Task: estimate the PBEsol result for orthorhombic intermetallic PdIn2Zn (#25) (using the PdCd2Zn cell parameters).
Answer: mean distance to the closest neighbouring atom 2.769 Å and mean distance between the indium site and the 12 closest atoms 2.888 Å

Task: estimate the HSE06 result for monoclinic SnHfSi2O8 (#10) (Pm ordered phase, 67% dissimilar pairs) (remark: doubtful: it includes the strain energy of another functional's geometry).
Answer: total energy minus that of the Pm configuration in which 22% of pairs are unlike -2.532 meV per atom

Task: estimate the PET-OMat-S (machine-learned potential) result for body-centered cubic V.
Answer: cell volume per atom 13.4 A^3/atom
Experiment gives it a volume of 13.72 Å³/atom (diffraction).

Task: estimate the PBE result for tetragonal iron nickel boride (FeNiB2) (#119) (under biaxial strain of -2.4% in the (001) plane).
Answer: ε_⊥ (normal to the (001) plane) 2.327 %

Q: What does PBEsol give for cubic SrZrO3 (Pm-3m) (+3% biaxial strain in the (111) plane, other dimensions held)?
A: The conduction-band effective mass is 0.50 m_e.

Task: estimate the PBE result for tetragonal intermetallic TiWAl6 (#123).
Answer: unit-cell edge length a 3.820 Å, unit cell dimension c 8.461 Å, mass density 5.294 g/cm3, mean distance to the closest neighbouring atom 2.701 Å, distance from titanium to the closest atom in its first coordination shell 2.701 Å and maximum distance from Ti to its first-shell neighbors 2.847 Å

Q: What does GFN1-xTB (tight binding) give for SnSiGe2 (P-4m2) (+2% biaxial strain in the (001) plane, other dimensions held)?
A: The E_strain is 9.514 meV per atom and the average in-plane stress (σ_xx + σ_yy)/2 (tensile > 0) is 2.874 GPa.

Q: What does PBE+U give for cubic intermetallic MgGd4Pt (#216)?
A: The net magnetic moment μ is 5.07 Bohr magnetons per atom.

Q: What does PBEsol give for tetragonal ordered Hf0.75Zr0.25O2 (#115)?
A: The E_form is -3.62 eV per atom.

Q: What does MACE-MPA-0 (machine-learned potential) give for trigonal Ti2MnCN2 (#156)?
A: The lowest zone-center optical phonon frequency (negative if imaginary) is 117.5 1/cm.

Q: What does PBE give for tetragonal LiAlSi2N4 (#82) (remark: doubtful)?
A: The hole eff. mass (directional harmonic avg.) is 2.391 m_e.

Task: estimate the PBEsol result for rhombohedral CdGeO3 (#167) (under biaxial strain of +2% in the (0001) plane).
Answer: cell volume per atom 10.7 A^3/atom
Measurements on unstrained CdGeO3 (C2/c) find a volume of 13.41 Å³/atom (diffraction).

Q: What does EAM (force field) give for D023 ZrAl3 (under biaxial strain of -2% in the (001) plane)?
A: The cell volume per atom is 18.4 A^3/atom.
Experimentally, unstrained ZrAl3 (I4/mmm) has a volume of 17.34 Å³/atom (diffraction).

Q: What does PBE give for rhombohedral ordered Ga0.2Al0.8Sb (#160) (under biaxial strain of +1.5% in the (0001) plane)?
A: The ε_⊥ (normal to the (0001) plane) is -0.728 %.

Task: estimate the PBEsol+D3 result for trigonal In5GaSe5S (#156) (+3% axial strain along [1-100] at fixed cross-section) (remark: doubtful: the gap is so narrow that the bands may be crossed or inverted).
Answer: theoretical minimum direct band gap 0.071 eV

Q: What does r²SCAN give for monoclinic PbGeSi4N8 (#6)?
A: The conduction-band effective mass is 0.53 m_e.

Q: What does PBE give for hexagonal ordered Sn0.5Si0.5O2 (#173)?
A: The lowest zone-center optical phonon frequency (negative if imaginary) is -64.79 1/cm.

Q: What does PBEsol give for cubic HGaO2 (#198)?
A: The E_form is -1.57 eV per atom.
Experiment gives HGaO2 (Pnma) a formation enthalpy of -705.1 kJ/mol (powder, from solubility measurements and heat-capacity entropy).

Q: What does TASK give for orthorhombic ZnGeO2 (#36)?
A: The conduction-band effective mass is 0.36 m_e.

Task: estimate the SevenNet-l3i5 (machine-learned potential) result for monoclinic yttrium niobium oxide (YNbO4) (#13).
Answer: incompressibility 140 GPa

Task: estimate the PBEsol result for monoclinic intermetallic Zn2Al3 (#12) (under biaxial strain of +1% in the (100) plane).
Answer: cell volume per atom 15.7 A^3/atom

Q: What does PBE give for rhombohedral lithium manganese cobalt oxide (Li4MnCo3O8) (#166)?
A: The cell volume per atom is 8.3 A^3/atom.

Task: estimate the PBEsol result for B2SbAs (P-4m2).
Answer: theoretical minimum direct band gap 0.810 eV

Q: What does r²SCAN give for LiNbO3-type InFeO3 (under biaxial strain of +2% in the (11-20) plane) (remark: not the ground state)?
A: The unit-cell edge length a is 5.361 Å, the unit cell dimension c is 14.41 Å, the mass density is 6.189 g/cm3, the mean distance to the closest neighbouring atom is 1.977 Å, the distance from oxygen to the closest atom in its first coordination shell is 1.931 Å and the maximum distance from O to its first-shell neighbors is 2.278 Å.

Task: estimate the HSE06 result for double perovskite Ba2CoMoO6.
Answer: largest on-site spin moment 2.717 μ_B
Experiment gives it an ordered moment of 2 μB (for Co, 4 K, neutron diffraction).

Task: estimate the PBEsol result for Cu2NiSnS4 (I-4) (-0.75% biaxial strain in the (001) plane).
Answer: ε_⊥ (normal to the (001) plane) 1.051 %

Task: estimate the GFN1-xTB (tight binding) result for brookite TiO2 (-1% [010] uniaxial strain).
Answer: E_strain 0.553 meV per atom and uniaxial stress (+ tensile, − compressive) -1.836 GPa

Q: What does r²SCAN give for monoclinic ordered GeS1.25Se0.75 (#6) (remark: doubtful: it includes the strain energy of another functional's geometry)?
A: The E_form is -0.21 eV per atom.

Q: What does HSE06@PBE give for monoclinic Zr2GeSiO8 (#5)?
A: The theoretical minimum direct band gap is 6.370 eV.

Task: estimate the PBE result for InGaAlAs3 (P3m1).
Answer: lowest zone-center optical phonon frequency (negative if imaginary) 45.25 1/cm

Task: estimate the PET-MAD-S 1.6 (machine-learned potential) result for tetragonal ordered Ge0.125Si0.875 (#115) (-3% (001) biaxial strain, out-of-plane dimension fixed).
Answer: E_strain 24.38 meV per atom and average in-plane stress (σ_xx + σ_yy)/2 (tensile > 0) -6.819 GPa

Task: estimate the PBEsol result for gamma′-Fe3NiN (-1.5% [110] uniaxial strain).
Answer: net magnetic moment μ 1.50 Bohr magnetons per atom
As measured, unstrained Fe3NiN (Pm-3m) has a saturation moment per atom of 1.44 μB.